{"compound": "L12 Pt3Ni", "space_group": "Pm-3m", "system": "+4.5% shear strain between [110] and [001]", "method": "r²SCAN+rVV10", "remark": "doubtful", "net moment [μB/atom]": 0.41}
{"compound": "Au2AsPSe8", "space_group": "C2", "method": "AM05", "remark": "doubtful: the gap is so narrow that the bands may be inverted", "mean electron mass [m_e]": 0.60}
{"compound": "TiNbWAg", "space_group": "Pmmm", "method": "MACE-MPA-0 (machine-learned potential)", "volume [Å³/atom]": 16.7}
{"compound": "Ta5Rh", "space_group": "P4/mmm", "system": "-2% biaxial strain in the (001) plane", "method": "HSE12", "volume [Å³/atom]": 17.0}
{"compound": "W2TiSiC4", "space_group": "P3m1", "system": "+2% biaxial strain in the (0001) plane", "method": "DFT (r2SCAN)", "volume [Å³/atom]": 12.5}
{"compound": "anti-Ruddlesden–Popper Ca4As2O", "space_group": "I4/mmm", "method": "WC", "theoretical band gap [eV]": 1.15}
{"compound": "Ti5Mo3", "space_group": "Im-3m", "method": "hybrid DFT (HSE06)", "density of states within about 0.2 eV of the Fermi level [states/eV per atom]": 1.103}
{"compound": "bismuth selenoiodide", "space_group": "P63mc", "method": "SCAN+rVV10", "hole mass (harmonic mean over directions) [m_e]": 1.013}
{"compound": "CaPtTe", "space_group": "I41md", "method": "DFT (r2SCAN)", "density of states within about 0.2 eV of the Fermi level [states/eV per atom]": 0.283}
{"compound": "Ca3Si5", "space_group": "P-62m", "method": "mBEEF", "energy of formation [eV/atom]": -0.34}
{"compound": "HgZn3Se3Te", "space_group": "R3m", "method": "DFT (PBEsol)", "remark": "without LO-TO splitting", "top optical phonon [cm-1]": 230}
{"compound": "MgHN", "space_group": "Ama2", "experiment": "MgHN (P6/m): volume 11.87 Å³/atom (300 K, diffraction)", "method": "SOGGA", "volume [Å³/atom]": 9.4}